Simulation summary

Y4AsBi3 [Cmmm, no. 65]; LDA; enthalpy of formation: -1.18 eV per atom
Ti3TaAl4 [C2/m, no. 12]; PET-OMAD-S (machine-learned potential); atomic volume: 15.9 Å³ per atom
CaAg2SiSTe3 [Cm]; DD-PBE0; calculated band gap: 1.93 eV
Zn2SnTeSe3 [Cm, no. 8]; PBEsol; atomic volume: 26.4 Å³ per atom
AcSCl [F-43m], -0.5% biaxial strain in the (111) plane; BEEF-vdW; elastic strain energy: 0.356 meV atom⁻¹; direction-averaged in-plane stress σ_ip (positive for tension): -0.328 GPa
In3Al2AsSb4 [R3m, no. 160], -2% biaxial strain parallel to (10-10); r²SCAN0; calculated band gap: 1.08 eV
V3In [Pm-3n, no. 223]; vdW-DF-C09; atomic volume: 15.0 Å³ per atom
SrCaC2O6 [R-3, no. 148]; MACE-MPA-0 (machine-learned potential); atomic volume: 13.7 Å³ per atom [experimental value: SrCaC2O6 (Pmc21): volume = 12.24 Å³/atom (diffraction)]
CdAs2 [I4122], +1.6% uniaxial strain along [001], other dimensions held; PET-OMAD-S (machine-learned potential); elastic strain energy: 1.589 meV atom⁻¹; uniaxial tensile stress (negative in compression): 1.250 GPa
Ga5Al3P8 [R3m, no. 160]; PBEsol; second-order elastic constant C13: 42.85 GPa; second-order elastic constant C33: 171.5 GPa; second-order elastic constant C44: 44.21 GPa; Poisson's ratio (Voigt–Reuss–Hill average): 0.255; theoretical Vickers hardness (H_v, empirical model): 7.562 GPa; polycrystalline P-wave velocity: 6.626 km s⁻¹
WMo3 [P4/nmm]; PBEsol; room-temperature resistivity: 6.1 micro-ohm cm
strontium dicarbide-II [C2/c, no. 15]; PBEsol; ε(0): 9.0